Computed values

| Crystal | Symmetry | System | Method | Result | experiment |
|---|---|---|---|---|---|
| Hg1 Te4 | #152 | - | r2SCAN+rVV10 | density 7.23 g/cm³; energy above competing phases 8 meV/atom; cohesive energy 2.21 eV/atom | - |
| Al2Zr3O6(BO3)2 | R-3 | (0001) surface | r2SCAN | ionization potential 7.42 eV | - |
| B2O3 | P212121 | - | HSE06+D3 | energy of formation -2.41 eV per atom | B2O3 (hexagonal, P3121): formation enthalpy -1272 kJ/mol |
| Ag2 Mg1 S4 Si1 | #82 | - | r2SCANh | energy of formation -0.82 eV per atom | - |
| As2 Ge1 Zn1 | #112 | - | HSE06 | volume 22.8 Å³ per atom | As2 Ge1 Zn1 (I-42d): volume 22.40 Å³/atom (diffraction) |
| C1 Fe1 Mn2 | #14 | - | r2SCAN | bulk modulus 115 GPa | - |
| As1 Nd1 Se1 | #62 | - | r2SCAN, of the electrons alone, at long wavelengths | birefringence 0.485; refractive index 3.688 | - |
| Nb3O5F4 | C2/m | - | r2SCAN+rVV10, from the Fermi surface | mean plasma frequency 2.96 eV | - |
| Rh6Sn5Bi | P-6 | (0001) surface | r2SCAN | surface energy 0.98 J/m² | - |
| NbRe4N3 | P-6m2 | (0001) surface | r2SCAN | work function 5.72 eV | - |
| Be2SiC2 | P42/nmc | - | r2SCAN | energy of formation -0.10 eV per atom | - |
| Cl5 Ga3 O1 | #2 | - | r2SCAN+rVV10 | energy above competing phases 39 meV/atom | - |
| O5 Rb3 Re1 | #2 | - | r2SCAN0, of the electrons alone, at long wavelengths | birefringence 0.108; refractive index 1.573 | - |
| Ga19Sb15P4 | R3 | - | r2SCAN | bulk modulus 59 GPa | - |
| H1 Re4 Ti4 | #123 | - | r2SCAN | net moment 0.00 μB per atom | - |
| Co2 Cu1 Hf2 Mg1 Sb3 | #156 | - | r2SCAN | shear modulus 74 GPa; Young's modulus 184 GPa | - |
| MgAl2GeAs4 | Pmn21 | - | r2SCAN | net moment 0.00 μB per atom | - |
| Fe4 Mn7 V5 | #215 | (210) surface | r2SCAN | surface energy 2.12 J/m² | - |
| TlMg2SbO6 | R3 | - | r2SCAN+rVV10 | energy of formation -2.03 eV per atom | - |
| B2 Mo1 O6 Y1 | #148 | - | r2SCAN | largest atomic moment 1.77 μB; magnetisation 0.00 T; lead of parallel spins over the best other order -4 meV per magnetic atom | - |
| ordered Ga₀.₅Al₀.₅F₃ | #148 | - | r2SCAN | energy of formation -3.38 eV per atom | - |
| Ca7 La1 Pt2 | #12 | wavelength: 633, thickness: 10 | r2SCAN, from the optical spectrum | plasma energy of the free electrons 2.08 eV | - |
| ordered Hf₀.₅Zr₀.₅Cl₄ | #5 | - | r2SCAN+rVV10 | volume 26.0 Å³ per atom | - |
| Ga1 Rb1 Sn1 Te4 | #125 | - | r2SCAN+rVV10 | shear modulus 8 GPa; Young's modulus 20 GPa | - |